Calculated properties

| Compound | Space group | expt. | Functional | Remark | Result |
|---|---|---|---|---|---|
| Li3Sn3AsP2 | P31m, #157 | - | HSE | - | calculated Eg^dir 0.76 eV |
| CaIr2P2 | P3_221, #154 | - | HSE | - | calculated Eg^dir 0.75 eV |
| Ba2O(CN2) | R-3m | - | HSE06+D3 | - | calculated Eg^dir 3.77 eV; density 4.64 g cm⁻³; energy above the convex hull of competing phases 37 meV/atom |
| Mo2BTeSe4 | P-3m1 | - | HSE | - | calculated Eg^dir 1.59 eV |
| LiBiSnI6 | P312, #149 | - | HSE | - | calculated Eg^dir 1.95 eV |
| CsBr2F | P4/mmm | - | HSE | - | calculated Eg^dir 3.15 eV |
| AgScO2 | P6_3/mmc, #194 | - | r²SCAN | - | calculated Eg^dir 3.10 eV |
| CuZnSn3P5 | C2, #5 | - | HSE | - | calculated Eg^dir 0.99 eV; calculated SOC-corrected band gap 0.98 eV |
| ZrGeTe3Se | Pnma, #62 | - | HSE | - | calculated Eg^dir 1.08 eV; calculated SOC-corrected band gap 0.97 eV |
| RbBi2F7 | Pmmn | - | HSE | - | calculated Eg^dir 5.61 eV; calculated SOC-corrected band gap 4.86 eV |
| Ga2AlN3 | Pmn2_1, #31 | Ga2AlN3 (alloy, P63mc): band gap = 4.09 eV (film, photoluminescence peak) | HSE | - | calculated Eg^dir 3.59 eV; density 5.22 g cm⁻³; energy above the convex hull of competing phases 18 meV/atom |
| CsCuBr2 | P4/nmm, #129 | - | r2SCAN+rVV10 | - | calculated Eg^dir 1.91 eV |
| RbCuPdTe5 | P21/m | - | HSE | - | calculated Eg^dir 1.44 eV |
| KRhGeO4 | Pnma, #62 | - | r²SCAN | - | calculated Eg^dir 2.08 eV |
| PSBr | P2_1/c, #14 | - | HSE | - | calculated Eg^dir 3.31 eV |
| Li6Mg5In4Cl20 | I4/mmm, #139 | - | HSE | - | calculated Eg^dir 4.49 eV |
| Nd3Gd(BO3)4 | P1, #1 | - | r²SCAN | 4f levels left out | calculated Eg^dir 4.56 eV |
| Cu2ZrBr6 | R-3 | - | r2SCAN+D4 | - | calculated Eg^dir 1.65 eV |
| RbKNiP2 | Cmcm, #63 | - | r²SCAN | - | calculated Eg^dir 0.90 eV |
| KTaN2 | P4/nmm, #129 | KTaN2 (Pbca): band gap = 2.5 eV (powder, diffuse reflectance) | HSE | - | calculated Eg^dir 1.07 eV |
| tetragonal potassium azide | - | - | HSE | - | calculated Eg^dir 5.53 eV |
| half-Heusler ZrIrAs | F-43m, #216 | - | HSE | - | calculated Eg^dir 1.13 eV |
| KMgSb | P4/nmm, #129 | - | r2SCAN+rVV10 | - | calculated Eg^dir 1.73 eV |
| Mg3OsH8 | C2, #5 | - | HSE | - | calculated Eg^dir 5.22 eV |
| LiInI2 | P6_3/mmc, #194 | - | HSE | - | calculated Eg^dir 2.89 eV |
| AgVF6 | R-3, #148 | - | r2SCAN+rVV10 | - | calculated Eg^dir 1.63 eV |
| K2AuBi | Cmcm, #63 | - | HSE | - | calculated Eg^dir 1.58 eV |
| MgZnSe2 | I-42d, #122 | - | HSE | - | calculated Eg^dir 3.06 eV |
| BaCu2Se2 | I4/mmm, #139 | BaCu2Se2 (Pnma): band gap = 1.63 eV (diffuse reflectance) | HSE | - | calculated Eg^dir 1.22 eV |
| germylrubidium | R3m, #160 | - | HSE | - | calculated Eg^dir 3.65 eV |
| Ba2HfO4 | Pnma | - | HSE | - | calculated Eg^dir 4.60 eV |
| CsAlSbI7 | P3m1, #156 | - | r2SCAN+rVV10 | - | calculated Eg^dir 1.64 eV |